Simulation summary

Crystal; Space group; Case; Method; Remark; Magnetic moment per atom [μB per atom]; experiment
VNbO4; C2/m; -; PBEsol; -; 0.33; -
(110) cubic TiMnIrSn surface; F-43m, cubic; 8.7 Å thick; MGGAC; doubtful; 1.00; -
(100) monoclinic CoPdNi surface; C2/m, monoclinic; 10.6 Å thick; PBEsol; -; 0.98; -
cubic Mn3Pt; Pm-3m, cubic; -; HSE06; -; 2.94; -
Pb2TaRuO6; R-3; (11-20) surface, 11.3 Å film; HSE06; -; 0.10; -
tetragonal FeWO4Cl; P4/nmm, tetragonal; -; vdW-DF-cx; not the ground state; 0.71; -
(110) orthorhombic Co4Ni3 surface; Immm, orthorhombic; 4.0 Å thick; r2SCAN; -; 1.44; -
rhombohedral VMn3Te8; R-3m, rhombohedral; free-standing 2D crystal, 2L; HSE06; -; 0.89; -
(10-10) hexagonal Fe3Al2Si surface; P6_3/mmc, hexagonal; 4.1 Å thick; PBEsol; -; 1.01; -
(100) tetragonal Ba2TbNbO6 surface; I4/m, tetragonal; 5.9 Å thick; r2SCAN; -; 0.60; -
tetragonal CaFeNiAs2; I-4m2, tetragonal; -; PBEsol; not the ground state; 0.33; CaFeNiAs2 (alloy, I4/mmm): saturation moment per atom = 0.04 μB (1.8 K, SQUID magnetization isotherm)
Sr2FeTaO6; -; (010) film, about 11 Å thick; HISS; not the ground state; 0.50; -
(101) tetragonal BaGd2PdO5 surface; P4/mbm, tetragonal; 6.5 Å thick; r2SCAN; -; 1.56; -
orthorhombic V2Ni3; Cmcm, orthorhombic; -; LDA; -; 0.00; -
(100) tetragonal CoPt8 surface; I4/mmm, tetragonal; 4.1 Å thick; vdW-DF2; -; 0.60; -
NaCuF3; Pnma; (100) surface, 5.6 Å film; r2SCAN+D3(BJ); -; 0.20; -